SnZn16P12 in No. 15 was studied in r2SCAN, where its volume equals 19.0 Å³/atom.
NaInS2 in R-3m was studied in r2SCAN, where its volume equals 20.9 Å³/atom. Experimentally, it has a volume of 20.76 Å³/atom (diffraction).
Within HSE06, Ta3CsO8 in No. 63 is found to have a volume of 16.5 Å³/atom.
Al5Zn4Ti3 in No. 47 was studied in r2SCAN, where its volume equals 14.9 Å³/atom.
Within r2SCAN+rVV10, BaGe2Te3Se2 in Fd-3m is found to have a volume of 32.6 Å³/atom.
Al9Ni3Dy in No. 155 was studied in r2SCAN, where its volume equals 15.8 Å³/atom.
Lu2PSe in No. 194 was studied in r2SCAN+rVV10, where its volume equals 21.5 Å³/atom.
RePr2C2 in No. 62 was studied in r2SCAN, where its volume equals 18.8 Å³/atom.
PtLi4 in No. 87 was studied in r2SCAN, where its volume equals 14.6 Å³/atom.
Within HSE06, MgLiAs in No. 216 is found to have a volume of 19.5 Å³/atom.
Within HSE06, Ta2Au3Cu3Te8 in No. 160 is found to have a volume of 29.4 Å³/atom.
Within r2SCAN, Pb2Ba in No. 62 is found to have a volume of 38.8 Å³/atom.